DFT results

Task: estimate the PBE+D3(BJ) result for Li4SrN2 in I41/amd.
Answer: calculated bandgap energy 1.03 eV

As measured, TiSrO3 (Pm-3m) has a band gap of 3.2 eV (cubic perovskite).
Q: What does HSE06 hybrid DFT give for tausonite (TiSrO3)?
A: The calculated bandgap energy is 3.27 eV.

As measured, SiO2 (P42/mnm) has an optical gap of 8.75 eV (single crystal, 290 K, optical absorption threshold).
Task: estimate the GGA-PBE result for rutile-type SiO2.
Answer: calculated bandgap energy 5.01 eV

Task: estimate the revPBE result for AlTi6SiC4 in P-6m2, No. 187.
Answer: calculated bandgap energy 0.00 eV

In the lab, unstrained InGaO3 (β-Ga2O3 type, C2/m) shows a band gap of 3.3 eV (approximate).
Task: estimate the mBJ result for hexagonal InGaO3 in P63/mmc (+1% biaxial strain in the (0001) plane).
Answer: calculated bandgap energy 3.65 eV

Task: estimate the rSCAN result for NiZr7Si8 in Pm, No. 6 (on the lattice of Ti7NiSi8).
Answer: calculated bandgap energy 0.00 eV

Task: estimate the GLLB-SC result for ScInCu2O4 in P-3m1, No. 164 (+1.5% biaxial strain in the (11-20) plane).
Answer: calculated bandgap energy 1.93 eV

Task: estimate the GGA-PBEsol result for TaScO4 in P-4m2, No. 115.
Answer: calculated bandgap energy 2.56 eV